vdW-DF-cx run on tetragonal Na3PS4 [P-421c] (remark: without LO-TO splitting) finished: highest-frequency Γ mode without LO–TO splitting = 541 cm-1 [expt.: highest zone-centre phonon 570 cm⁻¹ (powder, 100 K, Raman)]
r²SCAN+D3 run on lacunar spinel V4GaS8 [F-43m] finished: length of lattice vector a = 9.634 Å [expt.: a = 9.665 Å (295 K, synchrotron powder X-ray diffraction)]
BLYP run on hcp yttrium finished: magnetization M = 0.00 Bohr magnetons per atom
BEEF-vdW run on ottemannite tin sesquisulfide finished: volume per atom = 26.1 Å³ per atom [expt.: volume 23.34 Å³/atom (diffraction)]
HSE06+D3 run on AlB2-type titanium diboride [P6/mmm] finished: length of lattice vector a = 2.981 Å, lattice constant c = 3.153 Å [expt.: a = 3.03 Å]
r²SCAN0 run on Ir2Ce [Fd-3m] finished: spin moment at the Ce site = 1.02 μ_B
r²SCAN run on B33 PtHf finished: volume per atom = 18.6 Å³ per atom [expt.: PtHf (Pm-3m): volume 16.85 Å³/atom (diffraction)]
optB88-vdW run on Zn2MoO7Te [P21] finished: length of lattice vector a = 5.193 Å, unit cell dimension b = 8.471 Å, lattice constant c = 7.294 Å, β angle = 99.51 degrees
HSE06+D3 run on Ti5Ge3 [P63/mcm] finished: magnetization M = 0.00 Bohr magnetons per atom
B3LYP run on Ba2B10O17 [P-1] (remark: it relaxed far from the starting structure) finished: calculated smallest direct gap = 7.69 eV
rVV10 run on lanthanum dititanate [P21] finished: length of lattice vector a = 7.846 Å, unit cell dimension b = 5.623 Å, lattice constant c = 13.204 Å, β angle = 98.59 degrees [expt.: a = 7.809, b = 5.546, c = 13.014 Å (powder diffraction, on the paper's own axes)]
HSEsol run on mullite-type Ga4Bi2O9 finished: length of lattice vector a = 7.890 Å, unit cell dimension b = 8.241 Å, lattice constant c = 5.863 Å [expt.: a = 7.934, b = 8.301, c = 5.903 Å (diffraction, on the paper's own axes)]
vdW-DF2 run on xenotime terbium phosphate finished: length of lattice vector a = 7.049 Å, lattice constant c = 6.200 Å [expt.: a = 6.932, c = 6.061 Å (xenotime, single crystal, single-crystal X-ray diffraction)]
revPBE run on BaV2O6·H2O [P212121] (remark: it relaxed far from the starting structure) finished: enthalpy of formation = -2.15 eV per atom
PET-OMATPES (a learned potential that was trained on r²SCAN), at its own relaxed structure and not DFT's run on monoclinic hafnium oxide [P21/c] finished: volume per atom = 11.4 Å³ per atom [expt.: volume 11.53 Å³/atom (diffraction)]
r²SCAN+D4 run on delta-Y2S3 [P21/m] finished: enthalpy of formation = -2.42 eV per atom [expt.: formation enthalpy -1180 kJ/mol (298 K)]
PBE+D3 run on zinc indium telluride [I-4] finished: length of lattice vector a = 6.113 Å, lattice constant c = 12.331 Å [expt.: a = 6.122, c = 12.24 Å (defect chalcopyrite, 298 K)]
vdW-DF3-opt2 run on SrHI3O9 [P21/c] finished: enthalpy of formation = -1.01 eV per atom
HSE06+D3 run on PtHg2 [P4/mmm] finished: ΘD = 189 K [expt.: Debye temperature 167 K (tetragonal, from recoil-free fraction, two-phase HgPt + Hg2Pt sample, 199Hg Mössbauer spectroscopy)]
AM05 run on L12 scandium trialuminide finished: volume per atom = 16.9 Å³ per atom
PBE0 run on palladium hydride [Fm-3m] finished: C44 = 68.5 GPa, C66 = 68.5 GPa
HSEsol run on orthorhombic chrome carbide finished: polycrystalline shear modulus G = 183 GPa, tensile modulus (isotropic) = 435 GPa, polycrystalline Poisson's ratio ν = 0.190, C11 = 360 GPa, C12 = 138 GPa, C13 = 130 GPa [expt.: shear modulus 182 GPa (polycrystal, ultrasonic interferometry), Young's modulus 372.65 GPa (293 K), Poisson's ratio 0.28]
AM05 run on L10 platinum manganese finished: volume per atom = 13.9 Å³ per atom [expt.: volume 14.66 Å³/atom (diffraction)]
rVV10 run on dioptase (CuSiO3·H2O) finished: length of lattice vector a = 14.749 Å, lattice constant c = 7.836 Å [expt.: a = 14.61, c = 7.8 Å (dioptase (phenacite type), 298 K, X-ray diffraction)]
r²SCAN+rVV10 run on chalcopyrite copper aluminum disulfide [I-42d] finished: volume per atom = 18.2 Å³ per atom [expt.: volume 18.38 Å³/atom (diffraction)]
vdW-DF3-opt2 run on tantalum nickel sulfide [Cmcm] finished: volume per atom = 19.3 Å³ per atom
r²SCAN0 run on orthorhombic indium vanadate finished: length of lattice vector a = 5.699 Å, unit cell dimension b = 8.478 Å, lattice constant c = 6.604 Å [expt.: a = 5.758, b = 8.53, c = 6.587 Å (powder X-ray diffraction, on the paper's own axes)]
OFR2 run on hexagonal CrH [P63/mmc] finished: bulk modulus B = 270 GPa [expt.: bulk modulus 248 GPa (298 K, DAC XRD compression)]
r²SCAN run on tantalum pentachloride [C2/m] finished: enthalpy of formation = -1.60 eV per atom [expt.: formation enthalpy -205.05 kcal/mol (298 K, chlorination calorimetry)]
r²SCAN+rVV10 run on nickel orthotellurate [R3] finished: length of lattice vector a = 5.088 Å, lattice constant c = 13.703 Å [expt.: a = 5.109, c = 13.767 Å (292 K, X-ray diffraction)]
HSE run on wolframite-type MgWO4 [P2/c] finished: calculated smallest direct gap = 5.04 eV [expt.: optical gap 4.17 eV (at an unstated temperature, by ultraviolet–visible spectroscopy, on a sample made by solid-state reaction)]
B3LYP run on rock salt strontium selenide, based on the r²SCAN-rVV10 crystal structure finished: calculated bandgap energy = 3.57 eV [expt.: band gap 3.81 eV (single crystal, optical spectra)]